Simulation summary

crystal  symmetry  experimental value  functional  remark  bulk modulus K [GPa]
Mg2TiSiO6  Cm  -  MACE-MPA-0+D3(BJ) (machine-learned potential)  -  165
Ti4C3N  Pm-3m  -  DFT-PBE  -  258
Ca2MgZnN2I2  Cmm2  -  PET-OMat-S (machine-learned potential)  -  37
Ga2AlAs3  I-4m2  -  DFT (LDA)  -  74
Ga3AlAsSb3  R3m  -  PET-MAD-S 1.6+D3(BJ) (machine-learned potential)  -  57
bismuth-V  -  Bi (R-3m): bulk modulus 31.3 GPa (293 K)  PET-OMAD-S (machine-learned potential)  -  58
Al3As2Sb  Imm2  -  DFT (LDA)  -  67
ε-FeSi  P213  bulk modulus 178 GPa (X-ray diffraction in a diamond anvil cell)  CHGNet 0.3.0 (machine-learned potential)  -  98
CdAg  Pm-3m  -  optB88-vdW  -  73
CuVTeSe  Pmm2  -  MACE-MPA-0 (machine-learned potential)  doubtful: it relaxed to a cell whose proportions differ from the given one's by over 8%  46
Li2GaAl3  Pmmm  -  PET-OMat-S (machine-learned potential)  -  45
HfTiWSi6  P2  -  PET-OMAD-S (machine-learned potential)  -  161
Er (erbium)  Fm-3m  Er (P63/mmc): bulk modulus 41.1 GPa (298 K, isothermal)  PET-OMat-S (machine-learned potential)  not the ground state  38
zinc-blende SiGe  -  -  DFT-PBEsol  -  81
TiSnS3Se  P3m1  -  DFT (LDA)  -  43
Heusler Ni2MgSn  -  -  SevenNet-l3i5 (machine-learned potential)  -  116
Pb2ZrTiO6 (PZT 50/50)  Pmm2  PbZr0.5Ti0.5O3 (alloy): bulk modulus 76 GPa (ceramic, sample possibly porous)  MACE-MPA-0 (machine-learned potential)  -  64
L12 NbCo3  Pm-3m  -  DFT-PBE  -  242
TiTaW2  Pmmm  -  EAM (force field)  -  209
In2GaN2As  Imm2  -  MACE-MPA-0 (machine-learned potential)  -  91
InGaN2  Cm  -  PET-OMAD-S (machine-learned potential)  -  151
baddeleyite-type TiO2  P21/c  bulk modulus 290 GPa (powder, high-pressure X-ray diffraction)  PET-OMat-S (machine-learned potential)  -  143
Sr2HfPbO6  P4/mmm  -  DFT-PBEsol  -  150
TaSi5Ge6  Pmm2  -  PET-OMAD-S (machine-learned potential)  -  76
TiSiN2O  Cc  -  SevenNet-l3i5 (machine-learned potential)  -  116
RbSnBr3 (rubidium tin bromide)  Pm-3m  -  PET-OMat-S (machine-learned potential)  -  19
LiPtIn2  Fm-3m  -  PET-MAD-S 1.6 (machine-learned potential)  -  87
BiSbI  Cm  -  PET-OMAD-S+D3(BJ) (machine-learned potential)  doubtful: the cell is unstable against strain in DFT  34
Cd2Zn2SeSTe2  P3m1  -  Stillinger-Weber (force field)  -  58
B2 YAu  -  -  DFT-PBEsol  -  96
Mg2ZrTiO6  P4/mmm  -  r2SCAN+rVV10  -  185
HfSi5N8  I-4  -  PET-MAD-S 1.6 (machine-learned potential)  -  239